1. Al2B4N5As [Amm2]: PET-MAD-S 1.6+D3(BJ) (machine-learned potential) (remark: without LO-TO splitting) ω_max(Γ) 1674 cm⁻¹
2. CuAu-ordered Ga2PAs: DFT-PBE (remark: without LO-TO splitting) ω_max(Γ) 331 cm⁻¹
3. cubic Pb4SeS3 [Pm-3m, #221], -1.2% biaxial strain parallel to (001): PET-OMat-S (machine-learned potential) (remark: without LO-TO splitting) ω_max(Γ) 107 cm⁻¹
4. trigonal Sc3C2Cl [P-3m1, #164]: DFT-PBEsol (remark: without LO-TO splitting) ω_max(Γ) 617 cm⁻¹
5. CoCl2, freestanding sheet, biaxial in-plane strain ε = +1.2%: DFT (LDA) (remark: without LO-TO splitting) ω_max(Γ) 273 cm⁻¹
6. HfZrSe4 [P-4m2]: PET-OMAD-S (machine-learned potential) (remark: without LO-TO splitting) ω_max(Γ) 236 cm⁻¹
7. trigonal HgZnTe2 [P3m1, #156], uniaxial [0001] strain of +1.5%, laterally clamped: Stillinger-Weber (force field) (remark: without LO-TO splitting) ω_max(Γ) 262 cm⁻¹
8. MgLaScO4 [I4mm]: SevenNet-l3i5 (machine-learned potential) (remark: without LO-TO splitting) ω_max(Γ) 791 cm⁻¹
9. monoclinic NbTi2VO8 [Cm, #8]: PET-OMat-S+D3(BJ) (machine-learned potential) (remark: without LO-TO splitting) ω_max(Γ) 850 cm⁻¹
10. CoCu [P-6m2]: DFT-PBEsol (remark: without LO-TO splitting) ω_max(Γ) 277 cm⁻¹
11. D022 TaAl3 [I4/mmm], +2% uniaxial strain along [001], other dimensions held: EAM (force field) (remark: without LO-TO splitting) ω_max(Γ) 273 cm⁻¹
12. tetragonal BaIn2 [P4/nmm, #129], uniaxial strain ∥ [110]: -4.5%: RPBE (remark: without LO-TO splitting) ω_max(Γ) 123 cm⁻¹
13. BiSbSe3 [R3m]: DFT (LDA) (remark: without LO-TO splitting) ω_max(Γ) 199 cm⁻¹
14. 2H β-GaSe: PBE+D3(BJ) (remark: without LO-TO splitting) ω_max(Γ) 310 cm⁻¹ [measured: highest zone-centre phonon 306.4 cm⁻¹ (hexagonal layered (beta), single crystal, Raman scattering)]
15. wurtzite LiCl: vdW-DF-cx (remark: without LO-TO splitting) ω_max(Γ) 357 cm⁻¹ [measured: LiCl (Fm-3m): highest zone-centre phonon 201 cm⁻¹ (film, far-infrared transmission)]
16. tetragonal ZnIn2Te4 [I-4, #82]: DFT-PBEsol (remark: without LO-TO splitting) ω_max(Γ) 184 cm⁻¹ [measured: highest zone-centre phonon 171 cm⁻¹ (far-infrared reflectivity)]